Calculated properties

Formula	Symmetry	System	Theory	Remark	Computed band-gap energy [eV]	observed
Cs$_{4}$HfSnCl$_{12}$	R$\bar{3}$m	(10$\bar{1}$0) biaxial strain, ε = -3%	HSE06@PBE	-	4.24	-
ordered In$_{0.5}$Al$_{0.5}$N	P$\bar{4}$m2	-	GW (G₀W₀@PBE)	-	2.02	In0.5Al0.5N (alloy, wurtzite, P63mc): optical gap = 2.56 eV (film, sputtered on sapphire, degenerate n-type 10^20-10^21 cm-3, Burstein-Moss shifted)
HfZr$_{2}$NbO$_{8}$	I$\bar{4}$	-3% uniaxial strain parallel to [001]	DFT (LDA)	-	0.00	-
Ti	P6/mmm	-	rSCAN	-	0.00	Ti (P63/mmc): band gap = 0 eV (a metal, no gap)
Sn$_{2}$V$_{2}$Te$_{5}$	P$\bar{3}$m1	at the lattice parameters of Ge$_{2}$V$_{2}$Te$_{5}$	DFT (LDA)	-	0.00	-
Nb$_{4}$AlN$_{5}$	C2/m	(100) biaxial strain, ε = -1%	AM05	-	0.00	-
PdHgP$_{4}$	Pc	-	HSEsol	-	0.86	-
Cs$_{2}$PbSnI$_{6}$	Pmc2$_{1}$	(001) biaxial strain, ε = +1.5%	DFT (LDA)	-	1.95	Cs2PbSnI6 (alloy, Pnma): band gap = 1.35 eV (film, optical absorption onset)
ordered Zr$_{0.25}$Ti$_{0.75}$O$_{2}$	C2/m	(001) biaxial strain, ε = -2%	DFT-PBE	-	2.05	-
tetragonal strontium acetylide	-	-	DFT-r2SCAN	-	2.01	-
rutile-type CaBr2	P42/mnm	-	AM05	-	4.36	-
SnMgO$_{2}$	P4mm	-	optB88-vdW	-	1.65	-
WMo3S8	Imm2	-1% uniaxial strain along [001]	GFN1-xTB (tight binding)	doubtful: it relaxed to a cell whose proportions differ from the given one's by over 8%	1.10	-
ordered Mo$_{0.5}$W$_{0.5}$O$_{3}$	P4mm	-	DFT-PBE	-	0.00	-
HoPtBi	P42/mmc	-	DFT-PBEsol	-	0.00	-
NbRu	P4/mmm	-	revPBE	-	0.00	-
KBiHf$_{2}$O$_{6}$	Amm2	Amm2 symmetry before relaxation	DFT-PBE	-	3.49	-
ordered Hg$_{0.5}$Zn$_{0.5}$SnO$_{3}$	R3	(0001) biaxial strain, ε = +1.2%	HSE06@PBE	-	1.89	-
CoNiB	Ima2	(001) biaxial strain, ε = -1%	DFT-PBE	-	0.00	-
AgBiO$_{2}$	P4mm	at the lattice parameters of AuBiO$_{2}$	DFT-r2SCAN	-	0.27	-
YScAl2N4	Pmm2	-4.5% uniaxial strain along [100]	GW (G₀W₀@PBE)	-	1.61	-
W2Hf2S5Se3	P3m1	on the lattice of W2Mo2S5Se3	PBE+D3(BJ)	-	0.00	-
Au2VCS	P-6m2	-	BLYP	-	0.00	-
ordered Zr$_{0.5}$Ti$_{0.5}$O$_{2}$	C2/m	-	HSE03	-	4.78	Zr0.5Ti0.5O2 (alloy, Pbcn): band gap = 3.65 eV (diffuse reflectance at room temperature)